Within GGA-PBEsol, Cu4In2Sn [R-3m] is found to have an average volume per atom of 16.9 Å3/atom.
Within r²SCAN, V4WRu [P4/mmm] is found to have an average volume per atom of 13.7 Å3/atom.
Within HSE06, PbSnMgTe3 [Imm2] (+3% (100) biaxial strain) is found to have an average volume per atom of 32.4 Å3/atom.
Within r2SCAN+rVV10, LiCaBN2 [I-4m2] is found to have an average volume per atom of 16.1 Å3/atom.
Within GGA-PBEsol, TiNb2Ir4Al [R-3m] is found to have an average volume per atom of 15.1 Å3/atom.
La3Tl [Pm-3m] was studied in LDA, where its average volume per atom equals 29.6 Å3/atom. Measurements on it find a volume of 33.75 Å³/atom (diffraction).
Within r²SCAN, Fe3As2O8 [P-1] is found to have an average volume per atom of 12.5 Å3/atom.
Within r²SCAN, Pt4CoCu5 [C2/m] is found to have an average volume per atom of 13.2 Å3/atom.
La4SbSe2S [Fmmm] was studied in SevenNet-l3i5 (machine-learned potential), where its average volume per atom equals 29.4 Å3/atom.
Within EAM (force field), Co3PtPdNi7 [Pmmm] is found to have an average volume per atom of 11.6 Å3/atom.
Within GGA-PBEsol, MgPbP2 [I-42d] (+0.8% axial strain in the [001] direction) is found to have an average volume per atom of 26.3 Å3/atom.
Within vdW-DF3-opt2, C5H5Br2N [Pca21] (at 3 GPa) is found to have an average volume per atom of 11.2 Å3/atom. As measured, C5H5Br2N (Pca21) at ambient pressure has a volume of 13.58 Å³/atom (297 K, diffraction).